Calculated properties

Task: estimate the mBEEF result for the (100) face of Al2BP2As (space group #119) (3.6 Å film).
Answer: IP 5.56 eV

Q: What does PBEsol give for the (010) face of beta-YF3-type ytterbium fluoride (16.9 Å film) (remark: 4f levels left out)?
A: The IP is 9.24 eV.

Task: estimate the HSE06 result for the (100) face of NaAuSe2 (space group #14) (13.6 Å film).
Answer: IP 5.84 eV

Task: estimate the rev-vdW-DF2 result for an ultrathin sheet of hafnium tungstate (space group #164) (1 layer).
Answer: IP 9.13 eV

Task: estimate the r2SCAN+D3(BJ)-ATM+SOC result for the (100) surface of CdHgS2 (space group Pna21) (14.3 Å film).
Answer: IP 5.91 eV

Task: estimate the rVV10 result for an ultrathin sheet of NbS2Br2 (space group #12) (1 layer).
Answer: IP 5.74 eV

Q: What does PBEsol give for the point defect Cl_O (site 1 of 3) in a sheet of SnI2O6F2 (1 in 18) (remark: doubtful)?
A: The IP is 5.94 eV.

Task: estimate the r²SCAN result for the (001) face of powellite (calcium molybdate) (8.5 Å film).
Answer: IP 7.75 eV

Q: What does r2SCAN+D3(BJ) give for the (010) surface of Bi2InO4F (space group C2/m) (8.5 Å film)?
A: The IP is 5.68 eV.

Q: What does r2SCAN+D4 give for the (10-10) face of indium sulfide (space group #167) (3.8 Å film)?
A: The IP is 6.63 eV.

Task: estimate the LDA result for the (11-20) surface of HgZn2S3 (space group R3m) (7.8 Å film).
Answer: IP 6.18 eV

Q: What does LDA give for the (110) surface of Ca2ZnO3 (space group Cmc21) (11.2 Å film) (remark: doubtful: the cells may differ in a second way, such as a distortion that only some of them made, so their differences needn't come from the stated change)?
A: The IP is 3.84 eV.

Q: What does PBEsol give for the (100) face of Ga5P2As2Sb (space group #5) (8.9 Å film)?
A: The IP is 4.69 eV.

Q: What does BEEF-vdW give for the (11-20) face of LiSnBr3 (space group #161) (14.4 Å film)?
A: The IP is 6.60 eV.

Q: What does revTPSS give for the (11-20) surface of CsTlO2 (space group R-3m) (7.1 Å film)?
A: The IP is 4.05 eV.

Task: estimate the HSE06+D3(BJ) result for a sheet of VPtSe3Te (space group Pm) (1 layer) (remark: doubtful).
Answer: IP 5.39 eV

Task: estimate the HISS result for the (11-20) face of NaYSSe (space group #160) (8.0 Å film).
Answer: IP 5.83 eV

Task: estimate the PBEsol result for the (001) face of CsHg2GaTe4 (space group #23) (9.4 Å film).
Answer: IP 5.28 eV

Experimentally, SnSe (orthorhombic (GeS-type, Pnma)) has an ionisation energy of 4.92 eV ((100) face, XPS secondary cut-off).
Task: estimate the rVV10 result for a sheet of SnSe (space group P21/m) (4 layers) (remark: doubtful: the cells may differ in a second way, such as a distortion that only some of them made, so their differences needn't come from the stated change).
Answer: IP 4.51 eV

Task: estimate the PBEsol result for the (11-20) face of CaPdSeO6 (space group #149) (5.0 Å film).
Answer: IP 6.60 eV

Task: estimate the TASK result for the (110) face of Fr2TeS2 (space group #36) (12.8 Å film).
Answer: IP 3.41 eV

Q: What does HSE06 give for the (100) face of SrInP (space group #129) (4.3 Å film)?
A: The IP is 3.77 eV.

Task: estimate the PBEsol result for the (110) face of Al3PAs2 (space group #36) (11.9 Å film).
Answer: IP 5.54 eV

Q: What does LDA give for an ultrathin sheet of CdMn2Br6 (space group #162) (2 layers)?
A: The IP is 6.14 eV.